## KSnAs in P63mc
r²SCAN+D3(BJ) results
remark: doubtful: it includes the strain energy of another functional's geometry
enthalpy of formation: -0.51 eV atom⁻¹

## gray tin (tin)
GGA-PBEsol results
bulk modulus K: 42 GPa
observed: bulk modulus 42.6 GPa (α (diamond cubic))

## wurtzite cadmium telluride, external pressure of 1.5 GPa
mBJ results
calculated band gap: 1.87 eV
observed: CdTe (P63mc): band gap 1.47 eV (film, UV-Vis absorption)

## C<sub>2</sub>HfTa in P4/nmm
r²SCAN results
stiffness matrix element C33: 653.8 GPa
stiffness matrix element C44: 204.5 GPa
VRH Poisson's ratio: 0.194
polycrystalline longitudinal sound velocity: 6.583 km/s
v<sub>t</sub> (polycrystal): 4.055 km/s
Debye temperature from elastic constants: 586.1 K

## HfMoN2 in P-6m2
r²SCAN results
product of resistivity and electron mean free path, averaged over directions: 11.96 10⁻¹⁶ Ω m²
basal-plane ρλ: 10.58 10⁻¹⁶ Ω m²
ρλ product along [001]: 16.22 10⁻¹⁶ Ω m²
VRH Poisson's ratio: 0.302
polycrystalline longitudinal sound velocity: 6.477 km/s
v<sub>t</sub> (polycrystal): 3.452 km/s

## LaPb<sub>3</sub> in Pm-3m, external pressure of 8 GPa
GGA-PBEsol results
electronic density of states near the Fermi level (within about 0.2 eV): 0.621 states/eV per atom
polycrystalline shear modulus in the Voigt-Reuss-Hill approximation: 38.11 GPa
isotropic Young's modulus in the Voigt–Reuss–Hill (VRH) scheme: 100.3 GPa
stiffness matrix element C11: 122.6 GPa
stiffness matrix element C12: 74.81 GPa
stiffness matrix element C44: 52.10 GPa

## TaWN2 in Imm2
GGA-PBEsol results
density ρ: 15.79 g/cc
avg. NN distance r<sub>NN</sub>: 2.186 Å
lattice parameter along the a axis: 2.895 Å
lattice parameter b: 5.717 Å
cell parameter along the c axis: 4.992 Å
avg. NN distance at the W site (6 neighbors): 2.198 Å

## NaScSe<sub>2</sub> in R-3m
PET-OMAD-S (machine-learned potential) results
remark: without LO-TO splitting
highest-frequency Γ mode without LO–TO splitting: 279 cm⁻¹